Calculated properties

formula	symmetry	system	measured	functional	remark	result
SnGe$_{4}$Si	P3m1	-	-	PET-MAD-S 1.6 (machine-learned potential)	-	bulk modulus B 61 GPa
Mg-Al compound MgAl$_{2}$	Cmmm	(010) face, 6.3 Å thick	-	DFT (LDA)	-	calculated electronic band gap 0.00 eV
niobium tungsten selenide (NbW$_{3}$Se$_{8}$)	Pmm2	neutral Se antisite on the W site (site 1 of 3), 24 atoms/cell	-	DFT (LDA)	-	DOS near E$_{F}$ (about ±0.4 eV) 0.437 states/eV per atom
D022 Al$_{3}$V	-	(100) face, 5.6 Å thick	-	DFT (PBEsol)	-	avg. NN distance r$_{NN}$ 2.645 Å; film thickness (nucleus to nucleus) 3.887 Å; shortest interatomic distance d$_{min}$ 2.569 Å
tungsten telluride (WTe$_{2}$)	Pmn2$_{1}$	-	WTe2 (1T' monolayer, Pmn21): band gap = 0.06 eV (monolayer, film, doped, ARPES)	PBE+rVV10L	-	calculated electronic band gap 0.00 eV
α-quartz SiO$_{2}$	P3$_{2}$21	(0001) face, 7.3 Å thick	SiO2 (quartz, P3121): mean surface energy = 0.78 J/m² (powder)	PBEsol+D3(BJ)	doubtful: it includes the strain energy of another functional's geometry	γ$_{surf}$ 2.51 J/m²
Hf2NbN3	Immm	(001) surface, 4.7 Å film	-	DFT (PBEsol)	-	avg. NN distance r$_{NN}$ 2.167 Å; film thickness (nucleus to nucleus) 2.993 Å; shortest interatomic distance d$_{min}$ 2.161 Å
manganese zinc aluminum telluride (MnZnAl$_{4}$Te$_{8}$)	P1	neutral Al-site vacancy (site 2 of 2), 28 atoms/cell	-	DFT (r2SCAN)	-	total magnetization of the cell 7 μB; largest atomic spin magnetic moment 4.102 μB
hafnium sulfide (HfS$_{2}$)	-	ultrathin sheet	-	hybrid DFT (HSE06)	-	ionization energy 7.01 eV
SnPbSe$_{2}$Te	R3m	-	-	rVV10	-	cell length a 4.214 Å; lattice constant c 29.54 Å; calculated density 6.705 g/cc; avg. NN distance r$_{NN}$ 2.914 Å; mean interlayer distance 9.847 Å
Sc-Al-Ru compound Sc$_{4}$Al$_{3}$Ru	Im$\bar{3}$m	-	-	DFT (PBEsol)	doubtful	DOS near E$_{F}$ (about ±0.4 eV) 0.451 states/eV per atom
gallium aluminum arsenide (GaAl$_{4}$As$_{5}$)	I$\bar{4}$	-	-	PBE+D3	doubtful	m$_{e}$* 0.33 mₑ
cubic TaC	-	(001) face, 6.7 Å thick	TaC (phase not stated): mean surface energy = 1.29 J/m² (1373 K)	WC	doubtful: it includes the strain energy of another functional's geometry	γ$_{surf}$ 1.82 J/m²
Sn$_{2}$Ge$_{3}$Si$_{3}$	P1	P substituting for Ge (site 2 of 6), on 1 of 12 sublattice sites	-	DFT (PBEsol)	-	cell length a 4.095 Å; lattice parameter b 7.117 Å; lattice constant c 13.54 Å; mean distance between the dopant and its 4 nearest neighbours 2.517 Å; volume change per atom -0.365 %
tungsten chromium silicide (WCrSi$_{4}$)	Cmmm	-	-	SevenNet-0 (machine-learned potential)	without LO-TO splitting	top zone-centre optical mode 425 cm-1
Pd	-	(110) face, 7.0 Å thick	work function = 5.13 eV ((110) face, Experiment quoted from Yagi et al.)	DFT (PBEsol)	-	WF 4.89 eV
ZnCd$_{4}$S$_{2}$Se$_{3}$	Imm2	(100) face, 8.3 Å thick	-	DFT (PBEsol)	-	conduction band minimum below the vacuum level 4.26 eV
Si$_{7}$C	P$\bar{4}$3m	-	-	MACE-MPA-0 (machine-learned potential)	-	ΔH$_{mix}$ from the Fd$\bar{3}$m end members C and Si 169.5 meV atom⁻¹
lithium silver iodide (LiAg$_{3}$I$_{4}$)	P$\bar{4}$3m	Cd substituting for Li, on 1 of 4 sublattice sites	-	HSE03	-	calculated largest spacing between adjacent energy levels near the Fermi level 1.981 eV; calculated E$_{gap}$ (HOMO-LUMO) 0.000 eV; largest atomic spin magnetic moment 0.215 μB
Li2TaNbO6	R3	neutral Nb-on-Li antisite (site 1 of 2), 40-atom cell	-	DFT (PBE)	-	average nearest-neighbor outward relaxation at the defect site -0.070 Å; max. displacement of host atoms 0.278 Å
ZrSeTe	P3m1	neutral Se antisite on the Zr site, 27 atoms/cell	-	optB88-vdW	-	DOS near E$_{F}$ (about ±0.4 eV) 0.228 states/eV per atom
hexagonal close-packed Ti	-	(0001) face, 7.0 Å thick	Ti (P63/mmc): mean surface energy = 1.7 J/m²	MACE-MPA-0 (machine-learned potential)	-	γ$_{surf}$ 1.82 J/m²
wolframite TaInO$_{4}$	-	(010) face, 17.4 Å thick	-	PW91	-	calculated electronic band gap 2.87 eV
K	Im$\bar{3}$m	(111) face, 7.6 Å thick	-	DFT (PBEsol)	doubtful: the k-mesh, or the interpolation on it, may be too coarse	DOS near E$_{F}$ (about ±0.2 eV) 0.891 states/eV per atom
molybdenum iron phosphide (MoFeP)	Pnma	(100) face, 8.8 Å thick	-	DFT (PBE)	doubtful	WF 4.78 eV
B2 CuSc	-	-	-	DFT (PBEsol)	-	DOS near E$_{F}$ (about ±0.4 eV) 0.830 states/eV per atom
Ag-In compound Ag$_{5}$In$_{3}$	P$\bar{3}$m1	Zn substituting for Ag (site 2 of 3), on 1 of 20 sublattice sites	-	PET-OMat-S (machine-learned potential)	-	energy of substitution -0.13 eV
silver arsenide (Ag$_{3}$As)	P6$_{3}$cm	Ge substituting for As, on 1 of 6 sublattice sites	-	DFT (PBEsol)	-	energy of substitution -0.17 eV
Y2Pd2Pb	P4/mbm	(100) surface, 7.7 Å film	-	DFT (r2SCAN)	doubtful	DOS near E$_{F}$ (about ±0.2 eV) 0.616 states/eV per atom
NbMoSe2Te2	P-6m2	neutral Nb vacancy, 24-atom cell, from the pure elements	-	rev-vdW-DF2	-	formation enthalpy 4.29 eV
CoNiAl2	P4/mmm	neutral H interstitial, 32-atom cell	-	DFT (PBE)	doubtful	total magnetization of the cell 4.474 μB
indium arsenide (InAs)	-	Te substituting for As, on 1 of 16 sublattice sites	-	DFT (PBE)	-	energy of substitution 0.32 eV